Simulation summary

formula  symmetry  system  method  remark  calculated band gap [eV]  expt.
cubic perovskite PbSnO₃  -  -  GW (G0W0 from r2SCAN)  -  3.0  PbSnO3 (Fd-3m): band gap = 2.8 eV (powder, UV-vis diffuse reflectance)
Rb₃TcO₄  I4̄2m  under uniaxial strain of -2% in the [100] direction  RS-DDH  -  3.4  -
AlAuB4  P6/mmm  -  DFT (PBEsol)  -  0.0  -
TaTi₂Si₂C₅  P3m1  -  WC  -  0.0  -
Pb5Mg2Se2Te5  R3m  -  HSE06 hybrid DFT  -  0.9  -
Ca₂Y₄Au₄ZnAgIn₆  Imm2  -  HSE06 hybrid DFT  -  0.0  -
PtTa₂S₄Se₂  C2/m  P = 1.5 GPa  r2SCAN+D3(BJ)  -  0.0  -
Lu2ScO2  I4/mmm  on the lattice of Lu2BiO2  SOGGA  -  0.0  -
ZrNi2Sb2  I4/mmm  -  MS-PBEl  -  0.0  -
tetragonal SrSnO₃  I4/mcm  -  GAM  -  1.5  SrSnO3 (Pnma): band gap = 4.0 eV (approximate value)
Cs2NaVI6  P-3m1  -  r2SCAN meta-GGA  doubtful: the run may have ended in a false, metastable or unconverged electronic or spin state  0.0  -
Ni3P2  P4/mbm  at 6 GPa  WC  -  0.0  -
InBAs2  P3m1  on the lattice of InBP2  r2SCAN meta-GGA  -  0.0  -
Zr4HfAlN6  C2/m  -  HSE06 hybrid DFT  -  0.0  -
HfRu₆Sn  P4/mmm  -  HSE06 hybrid DFT  -  0.0  -
Sn₃Ge₂SiN₈  R3m  under uniaxial strain of +1% in the [11̄00] direction  BEEF-vdW  -  0.8  -